{"formula": "famatinite Cu3SbS4", "xc": "PBEsol", "a [angstrom]": 5.339, "c lattice constant [angstrom]": 10.63, "mass per unit volume [g/cm3]": 4.827, "mean nearest-neighbor separation [angstrom]": 2.286, "experimental value": "a = 5.387, c = 10.748 Å (powder, combined X-ray and neutron Rietveld refinement), density = 4.687 g/cm³ (famatinite, 299 K, X-ray density)"}
{"formula": "cubic dilithium sulfide", "case": "under 20 GPa", "xc": "PBEsol", "a [angstrom]": 5.155, "mass per unit volume [g/cm3]": 2.227, "mean nearest-neighbor separation [angstrom]": 2.232, "shortest Li–neighbor distance in the first coordination shell [angstrom]": 2.232, "longest Li bond length in the first coordination shell [angstrom]": 2.232, "volume change [%]": -24.26, "experimental value": "Li2S (Fm-3m) at ambient pressure: density = 1.66 g/cm³; Li2S (fluorite, Fm-3m) at ambient pressure: a = 5.71 Å (X-ray diffraction)"}
{"formula": "hcp titanium", "case": "+1.6% (0001) biaxial strain", "xc": "PBEsol", "a [angstrom]": 2.949, "c lattice constant [angstrom]": 4.525, "mass per unit volume [g/cm3]": 4.665, "mean nearest-neighbor separation [angstrom]": 2.832, "shortest Ti–neighbor distance in the first coordination shell [angstrom]": 2.832, "longest Ti bond length in the first coordination shell [angstrom]": 2.949, "experimental value": "unstrained Ti (P63/mmc): a = 2.95, c = 4.683 Å (293 K), density = 4.5 g/cm³ (298 K)"}
{"formula": "wurtzite indium mononitride", "sg": "P6_3mc, hexagonal", "case": "+3% (0001) biaxial strain", "xc": "PBEsol", "a [angstrom]": 3.637, "c lattice constant [angstrom]": 5.561, "mass per unit volume [g/cm3]": 6.716, "mean nearest-neighbor separation [angstrom]": 2.175, "shortest In–neighbor distance in the first coordination shell [angstrom]": 2.175, "longest In bond length in the first coordination shell [angstrom]": 2.185, "experimental value": "unstrained InN (P63mc): a = 3.548, c = 5.703 Å; unstrained InN (wurtzite, P63mc): density = 6.88 g/cm³ (300 K)"}
{"formula": "TiSiC2", "sg": "P3m1, trigonal", "case": "+0.75% [11-20] uniaxial strain", "xc": "r²SCAN", "a [angstrom]": 3.240, "c lattice constant [angstrom]": 5.126, "mass per unit volume [g/cm3]": 3.547, "mean nearest-neighbor separation [angstrom]": 1.915, "shortest Ti–neighbor distance in the first coordination shell [angstrom]": 1.974, "longest Ti bond length in the first coordination shell [angstrom]": 2.116}
{"formula": "antifluorite Li2Te", "sg": "Fm-3m", "case": "at 4.5 GPa", "xc": "PBEsol", "a [angstrom]": 6.183, "mass per unit volume [g/cm3]": 3.976, "mean nearest-neighbor separation [angstrom]": 2.677, "shortest Te–neighbor distance in the first coordination shell [angstrom]": 2.677, "longest Te bond length in the first coordination shell [angstrom]": 2.677, "volume change [%]": -12.05, "experimental value": "Li2Te (antifluorite, Fm-3m) at ambient pressure: a = 6.504 Å; Li2Te (fluorite, Fm-3m) at ambient pressure: density = 3.39 g/cm³ (X-ray)"}
{"formula": "C15 W2Hf", "sg": "Fd-3m, cubic", "case": "-1% [111] uniaxial strain", "xc": "PBEsol", "a [angstrom]": 7.532, "mass per unit volume [g/cm3]": 16.98, "mean nearest-neighbor separation [angstrom]": 2.803, "shortest Hf–neighbor distance in the first coordination shell [angstrom]": 3.105, "longest Hf bond length in the first coordination shell [angstrom]": 3.271, "average transverse strain [%]": 0.309, "experimental value": "unstrained W2Hf (Fd-3m): a = 7.571 Å (diffraction); unstrained W2Hf (Fd-3m): density = 16.8 g/cm³ (approximate)"}
{"formula": "nitrate of potash-III", "xc": "PBEsol", "a [angstrom]": 5.409, "c lattice constant [angstrom]": 9.010, "mass per unit volume [g/cm3]": 2.206, "mean nearest-neighbor separation [angstrom]": 1.563, "shortest O–neighbor distance in the first coordination shell [angstrom]": 1.259, "longest O bond length in the first coordination shell [angstrom]": 1.259, "experimental value": "a = 5.487, c = 9.156 Å (diffraction); KNO3 (niter, orthorhombic, Pnma): density = 2.1 g/cm³"}
{"formula": "SnSiO4", "sg": "I-4, tetragonal", "xc": "r²SCAN", "a [angstrom]": 5.251, "c lattice constant [angstrom]": 7.780, "mass per unit volume [g/cm3]": 3.264, "mean nearest-neighbor separation [angstrom]": 1.677, "shortest Si–neighbor distance in the first coordination shell [angstrom]": 1.625, "longest Si bond length in the first coordination shell [angstrom]": 1.625}
{"formula": "GaAlN2", "sg": "P4/mmm", "case": "+0.75% uniaxial strain along [110]", "xc": "PBEsol", "a [angstrom]": 2.936, "c lattice constant [angstrom]": 4.137, "mass per unit volume [g/cm3]": 5.806, "mean nearest-neighbor separation [angstrom]": 2.066, "shortest Ga–neighbor distance in the first coordination shell [angstrom]": 2.066, "longest Ga bond length in the first coordination shell [angstrom]": 2.086}
{"formula": "PbFCl-type lanthanum sulfofluoride", "case": "+1.5% (001) biaxial strain", "xc": "PBEsol", "a [angstrom]": 4.061, "c lattice constant [angstrom]": 6.790, "mass per unit volume [g/cm3]": 5.633, "mean nearest-neighbor separation [angstrom]": 2.665, "shortest F–neighbor distance in the first coordination shell [angstrom]": 2.562, "longest F bond length in the first coordination shell [angstrom]": 3.112, "experimental value": "unstrained LaSF (P4/nmm): a = 4.044, c = 7.004 Å (diffraction); unstrained LaSF (tetragonal PbFCl type, P4/nmm): density = 5.54 g/cm³ (298 K, directly measured, not X-ray)"}
{"formula": "ZnBeSeTe", "sg": "R3m, rhombohedral", "case": "-3% (0001) biaxial strain", "xc": "PBEsol", "a [angstrom]": 3.856, "c lattice constant [angstrom]": 19.74, "mass per unit volume [g/cm3]": 5.505, "mean nearest-neighbor separation [angstrom]": 2.299, "shortest Se–neighbor distance in the first coordination shell [angstrom]": 2.203, "longest Se bond length in the first coordination shell [angstrom]": 2.405}
{"formula": "half-Heusler ScNiSb", "sg": "F-43m", "xc": "PBEsol", "a [angstrom]": 6.036, "mass per unit volume [g/cm3]": 6.809, "mean nearest-neighbor separation [angstrom]": 2.614, "avg. distance from Ni to its 8 NNs [angstrom]": 2.614, "experimental value": "a = 6.065 Å (MgAgAs type (half-Heusler))"}
{"formula": "wurtzite gallium mononitride", "sg": "P6_3mc, hexagonal", "case": "-2.25% (0001) biaxial strain", "xc": "PBEsol", "a [angstrom]": 3.111, "c lattice constant [angstrom]": 5.245, "mass per unit volume [g/cm3]": 6.324, "mean nearest-neighbor separation [angstrom]": 1.920, "shortest N–neighbor distance in the first coordination shell [angstrom]": 1.920, "longest N bond length in the first coordination shell [angstrom]": 1.943, "experimental value": "unstrained GaN (P63mc): a = 3.18, c = 5.16 Å; unstrained GaN (wurtzite, P63mc): density = 6.15 g/cm³"}
{"formula": "GaBAs2", "sg": "P-4m2, tetragonal", "case": "+2% (001) biaxial strain", "xc": "PBEsol", "a [angstrom]": 3.729, "c lattice constant [angstrom]": 5.308, "mass per unit volume [g/cm3]": 5.184, "mean nearest-neighbor separation [angstrom]": 2.235, "shortest B–neighbor distance in the first coordination shell [angstrom]": 2.176, "longest B bond length in the first coordination shell [angstrom]": 2.176}
{"formula": "B3 zinc monoxide", "case": "+2% (111) biaxial strain", "xc": "PBEsol", "a [angstrom]": 4.585, "mass per unit volume [g/cm3]": 5.613, "mean nearest-neighbor separation [angstrom]": 1.981, "shortest Zn–neighbor distance in the first coordination shell [angstrom]": 1.981, "longest Zn bond length in the first coordination shell [angstrom]": 1.988, "lattice strain Δd/d0 of the (111) planes [%]": -1.784, "experimental value": "unstrained ZnO (P63mc): density = 5.606 g/cm³ (bulk); unstrained ZnO (zinc-blende, F-43m): a = 4.47 Å"}